We ran r2SCAN+rVV10 on antifluorite Be$_2$C and found that its mean atomic volume is 6.7 Å3/atom. Experiment gives it a volume of 6.77 Å³/atom (diffraction).

When LuV(BO3)2 in R-3 is calculated with r²SCAN, the mean atomic volume is 10.1 Å3/atom.

We ran r2SCAN+rVV10 on AlInK$_2$Sn$_4$ in Cc and found that its mean atomic volume is 30.4 Å3/atom.

We ran r²SCAN on BeCu$_2$S$_4$Si in I$\bar{4}$2m and found that its mean atomic volume is 16.6 Å3/atom.

When Au$_3$PdSc$_2$ in P4mm is calculated with r²SCAN, the mean atomic volume is 17.9 Å3/atom.

We ran r²SCAN on Co$_5$Fe$_{11}$ in P4/mmm and found that its mean atomic volume is 11.4 Å3/atom.

When FeO$_4$SmSr in Aem2 is calculated with r2SCAN+U, the mean atomic volume is 13.2 Å3/atom.

When InSbSe3 in C2/m is calculated with r2SCAN+rVV10, the mean atomic volume is 26.8 Å3/atom.

We ran r2SCAN+rVV10 on CuGaP$_2$SSi in P3$_1$ and found that its mean atomic volume is 18.3 Å3/atom.

We ran r²SCAN on COs$_7$V$_2$ in R3m and found that its mean atomic volume is 12.9 Å3/atom.

We ran r²SCAN on BiGa$_2$Sb$_2$ in R3m and found that its mean atomic volume is 30.9 Å3/atom.

We ran r2SCAN+rVV10 on Cd$_4$K$_{10}$S$_{17}$Si$_4$ in R3c and found that its mean atomic volume is 26.8 Å3/atom.

When Pd$_8$Zn$_7$ in Immm is calculated with r²SCAN, the mean atomic volume is 14.0 Å3/atom.

When AlCu$_3$ in C2/m is calculated with r²SCAN, the mean atomic volume is 12.1 Å3/atom.

We ran r²SCAN on BaGa$_3$LiN$_4$ in P2/m and found that its mean atomic volume is 12.8 Å3/atom.

When AsBaRbSe$_4$ in Pnma is calculated with r2SCAN+rVV10, the mean atomic volume is 32.6 Å3/atom.

We ran r²SCAN on AuCa in Cmcm and found that its mean atomic volume is 25.1 Å3/atom.

We ran r²SCAN on AgGeTe$_3$Zn in P2$_1$/c and found that its mean atomic volume is 31.5 Å3/atom.

We ran r²SCAN on zavaritskite (BiOF) in P4/nmm and found that its mean atomic volume is 14.5 Å3/atom. Experiment gives it a volume of 14.57 Å³/atom (diffraction).

When B$_2$HfN$_2$Nb$_2$ in R$\bar{3}$m is calculated with rev-vdW-DF2, the mean atomic volume is 10.3 Å3/atom.

When K2Ag3S2I in R-3m is calculated with r²SCAN, the mean atomic volume is 31.9 Å3/atom.

We ran r²SCAN on AlO$_6$SbSn in P312 and found that its mean atomic volume is 10.7 Å3/atom.

We ran r²SCAN on Sr3TiSb in P4/nmm and found that its mean atomic volume is 40.3 Å3/atom.

When FeCoNi2 in I4/mmm is calculated with r²SCAN, the mean atomic volume is 10.8 Å3/atom.

When HfO$_6$Te$_2$ in P2$_1$/c is calculated with r2SCAN+rVV10, the mean atomic volume is 17.9 Å3/atom.

We ran r2SCAN+rVV10 on Al$_2$GeSb$_4$Zn in P222$_1$ and found that its mean atomic volume is 28.6 Å3/atom.

We ran PBEsol on Hf3TlC2 in P63/mmc and found that its mean atomic volume is 15.7 Å3/atom.

We ran HSE06 on Ca$_2$O$_4$Sn in Pbam and found that its mean atomic volume is 13.0 Å3/atom. When it is measured, the volume is 13.02 Å³/atom (diffraction).

We ran r2SCAN+rVV10 on BaPtSe$_3$ in P6$_3$/mmc and found that its mean atomic volume is 26.3 Å3/atom.

When Mo$_3$Si in I$\bar{4}$2m is calculated with r²SCAN, the mean atomic volume is 14.9 Å3/atom. Measurements on Mo3Si (Pm-3n) find a volume of 14.58 Å³/atom (diffraction).

When C$_2$Na$_2$Pd in P$\bar{3}$m1 is calculated with r²SCAN, the mean atomic volume is 17.9 Å3/atom.

We ran r2SCAN0 on Rb3Ba2WReSiO12 in P-1 and found that its mean atomic volume is 20.4 Å3/atom.